First-principles data

We ran LDA on triclinic C32H30O8S2 (P-1) (pressure: 0.5 GPa) (remark: doubtful: the k-points may have missed a band edge, or a crossing of bands) and found that its average electron effective mass is 4.01 mₑ.
We ran HSE06 on Ba4PtPd (C2/m) and found that its mean density of states in a window of roughly ±0.2 eV centred on E_F is 0.445 states/eV per atom.
We ran SOGGA on monoclinic Ag2 Hf1 Rb2 Te4 (C2/m) and found that its ΔE_f is -0.66 eV per atom.
Measurements on unstrained W18O49 (P2/m) find a volume of 13.13 Å³/atom (diffraction). When W18O49 (P2/m) (+1.5% biaxial strain in the (001) plane) is calculated with r2SCAN+SOC, the V/N is 13.4 Å³ per atom.
When Ba2In7Sn (P-4m2) is calculated with LDA, the mean density of states in a window of roughly ±0.2 eV centred on E_F is 0.297 states/eV per atom.
When A15 Mo3Si (Pm-3n) is calculated with M11-L (remark: doubtful), the mean density of states in a window of roughly ±0.2 eV centred on E_F is 0.464 states/eV per atom.
We ran r²SCAN on triclinic Cu1 Ni1 Pt2 (P-1) and found that its mean density of states in a window of roughly ±0.2 eV centred on E_F is 0.792 states/eV per atom, its electron spin polarization in an energy window around E_F is -50.88 % and its largest atomic spin magnetic moment is 0.908 Bohr magnetons.
When tetragonal Ag2 Co4 Ti1 W1 (P-4m2) is calculated with LDA, the V/N is 12.4 Å³ per atom.
We ran HSEsol on orthorhombic Se8 V1 W3 (Pmm2) (-1.5% equibiaxial strain in (010)) and found that its mean density of states in a window of roughly ±0.4 eV centred on E_F is 0.176 states/eV per atom.
As measured, Al2O3 (α (corundum), R-3c) has a band gap of 9.0 eV (approximate value). When CaIrO3-type Al2O3 (Cmcm) is calculated with WC, the computed band-gap energy is 4.57 eV.
We ran r²SCAN on VPt4Ni3Si4 (Pm) and found that its ⟨d_NN⟩ (V site, 5-fold coordination) is 2.559 Å.
We ran PBEsol+DMFT on Al3NiS6 (R-3) (on the lattice of V3NiS6) and found that its maximum dynamically screened moment of a d shell in the paramagnetic state is 0.581 Bohr magnetons, its instantaneous d-shell moment (maximum over sites) is 1.198 Bohr magnetons and its quasiparticle mass enhancement is 1.653.
We ran r²SCAN on double perovskite Sr2YTaO6 (pressure: 4 GPa) and found that its average electron effective mass is 0.77 mₑ.
When tetragonal As1 La2 N1 (P4/mmm) ([110] axis strained uniaxially by +2.4%) is calculated with SevenNet-0 (machine-learned potential), the E_strain is 5.494 meV/atom and the uniaxial tensile stress (negative in compression) is 2.890 GPa.
When tetragonal Co4 Ga3 Hf1 (I4/mmm) is calculated with GGA-PBEsol, the crystal density is 10.53 g cm⁻³, the mean distance to the closest neighbouring atom is 2.495 Å, the lattice parameter a is 3.999 Å, the lattice parameter c is 12.29 Å and the ⟨d_NN⟩ (Hf site, 8-fold coordination) is 2.579 Å.
We ran r2SCAN+D3(BJ) on TaNb2ZrS8 (P-6m2) and found that its ΔE_f is -1.33 eV per atom.
When orthorhombic Cu5 Rh1 (Cmmm) is calculated with BLYP (remark: doubtful: it includes the strain energy of another functional's geometry), the ΔE_f is 0.05 eV per atom.
We ran rigid-ion Morse (force field) on rhombohedral Mg1 O6 Sc2 Sn1 (R3) and found that its G_Hill is 87.51 GPa, its E_Hill is 225.7 GPa, its elastic constant C11 is 305.4 GPa, its elastic constant C12 is 128.6 GPa, its elastic constant C13 is 117.2 GPa and its elastic constant C33 is 274.8 GPa.
We ran r²SCAN on orthorhombic Br4 Cs1 Li2 Rb1 (Imm2) (shear strain of +3.6% between the [100] and [010] directions) and found that its average electron effective mass is 0.39 mₑ.
When monoclinic O3 Pb1 Zr1 (P21/m) is calculated with GGA-PBEsol (remark: doubtful), the m_h* (harmonic average over directions) is 1.360 mₑ.
We ran PET-OMat-S (machine-learned potential) on Cs2ZnCdAs2 (P-4m2) and found that its wavenumber of the lowest-lying optical phonon at the Brillouin zone centre (negative if imaginary) is 29.82 cm-1.
We ran AM05 on hexagonal Ag1 Bi1 Ca1 (P63/mmc) and found that its computed band-gap energy is 0.00 eV.
When ZrGe (P63/mmc) (started as wurtzite) is calculated with LAK (remark: doubtful), the mean magnitude of the group velocity on the Fermi surface is 4.447 10⁵ m/s.
We ran r²SCAN on Ti4CoNi3Si4 (Pm) and found that its mean density of states in a window of roughly ±0.4 eV centred on E_F is 0.608 states/eV per atom.